compound, space group, system, method, remark, result, measured
O2 Pb1 Zn1, P4mm, -, DFT (PBE), doubtful: it includes the strain energy of another functional's geometry, ΔEf -1.0 eV/atom, -
In2GaAlSb4, P-4m2, -, DFT-LDA, -, c44 32.94 GPa; Hill-averaged Poisson ratio 0.284; Vickers hardness HV from an empirical formula 3.906 GPa; longitudinal sound speed in the polycrystalline material 3.957 km s⁻¹; shear sound speed (polycrystalline) 2.175 km s⁻¹; elastic Debye temperature θD 230.1 K, -
Hf3TiO8, Immm, +2.25% biaxial strain in the (001) plane, DFT (PBEsol), -, longest Ti bond length in the first coordination shell 2.076 Å; (001) out-of-plane strain -0.776 %, -
HfGe2SiO8, Pm, +0.8% biaxial strain in the (001) plane, r2SCANh, -, calculated minimum direct band gap 3.406 eV, -
Fe1 Pt2, P3̄m1, constrained to the FeCo₂ lattice, DFT (PBE), -, density of states N(E) averaged over approximately EF ± 0.2 eV 0.940 states/eV per atom; mean Fermi speed 4.782 10⁵ m/s; spin polarisation in the vicinity of the Fermi level 2.80 %; largest local magnetic moment (spin contribution) 2.403 Bohr magnetons, -
Be1 Cd3 Se2 Te2, P3m1, -, SevenNet-0 (machine-learned potential), doubtful: the cell is unstable against strain in DFT, incompressibility 39 GPa, -
PdNiSi2, Pmn21, +3% uniaxial strain along [001], DFT (PBE), -, "density of states N(E) averaged over approximately EF ± 0.2 eV 0.277 states/eV per atom; E_strain 4.847 meV/atom; uniaxial stress (+ tensile, − compressive) 3.643 GPa", -
Nb4 Ru8 Ta1 Ti3, P4mm, +0.5% isotropic strain within the (100) plane, DFT (r2SCAN), -, atomic volume 15 Å3/atom, -
Mn2NiGaN, P4/mmm, -, DFT (r2SCAN), -, net magnetic moment μ 1.1 μB per atom, -
Mo1 O6 Se1, P4/mmm, pressurized to 2.5 GPa, DFT (PBEsol), -, atomic volume 13 Å3/atom, -
W4SSe7, P3m1, +2% biaxial strain in the (0001) plane, PBE+D3(BJ), -, calculated VBM–CBM gap 0.5 eV, -
Ge6 Ta3 V7, P6̄2m, +4.5% isotropic strain within the (101̄0) plane, DFT (PBEsol), -, unit-cell parameter c 5.149 Å; density ρ 9.072 g cm⁻³; mean NN distance 2.532 Å; shortest Ta nearest-neighbour distance 2.556 Å; longest Ta bond length in the first coordination shell 3.383 Å; (101̄0) out-of-plane strain -2.712 %, -
Al1 Cu1 Ti2, Cmmm, pressurized to 2 GPa, MACE-MPA-0 (machine-learned potential), -, atomic volume 15 Å3/atom, -
K1 La1 O6 Ru2, Imm2, -, hybrid DFT (HSE06), "doubtful: a missing or small moment may come from starting with too little spin, or none", net magnetic moment μ 0.0 μB per atom, -
Ga1 Te1, -, 2D form, MS2, -, conduction-band effective mass 0.27 mₑ, -
K3 Nb2 O9 Ta1, Cm, -, DFT (r2SCAN), -, ΔEf -2.8 eV/atom, -
CsCl-type LaHg, -, -, DFT (r2SCAN), -, ΔEf -0.6 eV/atom, -
As1 K1 O2, R3̄m, -, rev-vdW-DF2, -, conduction-band effective mass 0.37 mₑ, -
Cs1 Se6 Te2, R3̄m, -, DFT (r2SCAN), -, ΔEf -0.1 eV/atom, -
C1 O2, P4₂/mnm, pressurized to 4.5 GPa, PET-MAD-S 1.6 (machine-learned potential), without LO-TO splitting, highest optical phonon frequency at Γ 1296 cm^-1, "C1 O2 (alpha-C1 O2 (cubic), Pa-3): highest zone-centre phonon 2344 cm⁻¹ (film, 65 K, infrared transmission spectroscopy)"
Ge1 Mo1 Si1 Zr1, Pmmm, pressurized to 12 GPa, DFT-LDA, -, calculated VBM–CBM gap 0.0 eV, -
HfZr3O8, Pmm2, "-2.4% uniaxial strain along [010], other dimensions held", DFT (PBEsol), -, conduction-band effective mass 0.80 mₑ, -
Ag3 K1 Se2, C2/m, -, DFT (PBEsol), -, shortest Se nearest-neighbour distance 2.581 Å; longest Se bond length in the first coordination shell 2.726 Å, -
CdZnHg2Te4, P-42m, -, DFT-LDA, without LO-TO splitting, highest optical phonon frequency at Γ 173 cm^-1, -